DFT results

- monoclinic NiCoFe (P2/m): DFT-PBE magnetic moment 1.6 μ_B/atom; vs experiment: Fe0.3333Co0.3333Ni0.3333 (alloy, Fm-3m): saturation moment per atom = 1.7 μB (5 K, SQUID magnetometry)
- rhombohedral InFeO3 (R32), P = 4 GPa: DFT-PBE magnetic moment 0.0 μ_B/atom
- V4CoSb2 (I4/mcm): DFT-PBE magnetic moment 0.0 μ_B/atom
- CoNiCu2 (Imm2): WC magnetic moment 0.5 μ_B/atom
- rhombohedral MnCdAg2Cl6 (R3): DFT-PBEsol magnetic moment 0.5 μ_B/atom
- monoclinic Ni4Fe5Mo3Lu (Cm): DFT-PBE magnetic moment 0.0 μ_B/atom
- hexagonal ordered VW0.5Mo0.5S4 (P-6m2): DFT-PBE magnetic moment 0.1 μ_B/atom
- NaRuO2 (R-3m), -4.5% uniaxial strain along [0001]: RPBE magnetic moment 0.2 μ_B/atom
- trigonal AlAuCo (P3m1): DFT-PBE magnetic moment 0.3 μ_B/atom
- rhombohedral SnMn3N (R-3m), P = 12 GPa: DFT (LDA) magnetic moment 0.0 μ_B/atom; vs experiment: SnMn3N (perovskite, Pm-3m) at ambient pressure: saturation moment per atom = 0.396 μB (ferromagnetic, per Mn atom)
- Ru2CoNi (R-3m), -1.2% biaxial strain in the (11-20) plane: revPBE magnetic moment 0.2 μ_B/atom
- hexagonal AuIrNdSi3 (P-6m2): DFT-PBE magnetic moment 0.6 μ_B/atom